DFT results

formula & symmetry & system & theory & remark & calculated smallest direct gap [eV] & observed \\
\hline
Cu$_2$GeS$_3$ & No. 43 & - & HSE06 & - & 1.124 & Cu2GeS3 (Cc): band gap = 1.59 eV (exciton photoluminescence) \\
MgPb$_3$S$_3$Se & No. 8 & (010) surface, 4.1 Å slab & HISS & - & 3.152 & - \\
ordered PbS$_{0.2}$Se$_{0.4}$Te$_{0.4}$ & No. 44 & (010) surface, 9.3 Å slab & r²SCAN & - & 0.967 & - \\
BaMgH$_4$ & No. 63 & (110) surface, 7.9 Å slab & PBEsol & - & 2.114 & - \\
NaP & No. 19 & (001) surface, 15.1 Å slab & HSE06 & - & 1.644 & - \\
TlSbF$_6$ & No. 12 & (100) surface, 7.6 Å slab & HSE06 & - & 5.938 & - \\
LaPtBi & No. 186 & (11-20) surface, 7.1 Å slab & HSE06 & - & 0.239 & - \\
ordered In$_{0.2}$Al$_{0.8}$P$_{0.2}$Sb$_{0.8}$ & No. 82 & - & HSE12 & - & 2.274 & - \\
ordered Ga$_{0.6}$Al$_{0.4}$P & No. 5 & (100) surface, 8.6 Å slab & HSE06 & - & 1.902 & - \\
LaCoSb$_2$ & No. 129 & (100) surface, 4.3 Å slab & r²SCAN & - & 0.182 & - \\
PtGeTe & No. 29 & (010) surface, 18.9 Å slab & HSE06 & - & 0.716 & - \\
KCuCl2 & - & (11-20) film, about 10 Å thick (on the ordered crystal's own axes), with Cs for the outermost K & HSE06 & - & 4.792 & - \\
Ca$_2$RuH$_6$ & No. 225 & (111) surface, 12.3 Å slab & HSE06 & - & 3.908 & - \\
ZnPbF6 & R-3 & - & r²SCAN & - & 2.552 & - \\
Ce$_2$N$_2$Se & No. 164 & (11-20) surface, 7.8 Å slab & HSE06 & - & 2.214 & - \\
ordered Ga$_{0.75}$Al$_{0.25}$As$_{0.5}$Sb$_{0.5}$ & No. 8 & (010) surface, 8.4 Å slab & HSE06 & - & 1.618 & - \\
TlCdSb & - & (010)-oriented film, about 10 Å thick, with sodium in place of the outermost thallium & HSE06 & - & 1.159 & - \\
ordered Mg$_{0.2}$Zn$_{0.8}$Se & No. 82 & (100) surface, 4.5 Å slab & HSE06 & - & 3.192 & - \\
K$_2$CdGeO$_4$ & No. 82 & (100) surface, 8.8 Å slab & HISS & - & 4.449 & - \\
PbTe$_2$ & No. 140 & (100) surface, 10.3 Å slab & HSE06 & doubtful & 0.551 & - \\
AuCoS2 & P63/mmc & - & r2SCAN+rVV10 & - & 1.171 & - \\
ordered Rb$_{0.5}$K$_{0.5}$AgTe & No. 164 & (11-20) surface, 9.5 Å slab & HSE06 & - & 2.308 & - \\
anatase TiO$_2$ & No. 141 & (110) surface, 4.0 Å slab & HSE06 & - & 3.443 & bulk TiO2 (anatase, I41/amd): smallest direct gap = 3.98 eV (experiment quoted from earlier work) \\
KTlO$_2$ & No. 166 & (11-20) surface, 3.4 Å slab & HISS & - & 3.825 & - \\
SnGe & P63mc & (10-10) surface, 15.0 Å film, hydrogen-capped & r²SCAN & - & 0.449 & - \\
Sn$_2$TeS$_6$ & No. 162 & nanosheet, 4L & HSE06+D3 & - & 2.179 & - \\
BaSrCa$_2$Sb$_2$O & No. 107 & (100) surface, 4.8 Å slab & HSE06 & - & 1.123 & - \\
AgCl & P42/mnm & - & HSE06 & - & 2.625 & AgCl (Fm-3m): smallest direct gap = 5.1 eV (roughly, at an unstated temperature, from the absorption edge) \\
CsAgCdTe$_2$ & No. 119 & - & HSE06 & - & 1.774 & - \\
BaSI & C2/m & (010) surface, 12.7 Å film & HSEsol+SOC & - & 2.600 & - \\
Ca$_2$SnTe$_3$ & No. 164 & (11-20) surface, 4.5 Å slab & GW (G0W0@r2SCAN) & - & 3.937 & - \\
Mg$_3$Se$_2$Te & No. 9 & (010) surface, 19.4 Å slab & r2SCAN+rVV10 & - & 3.005 & - \\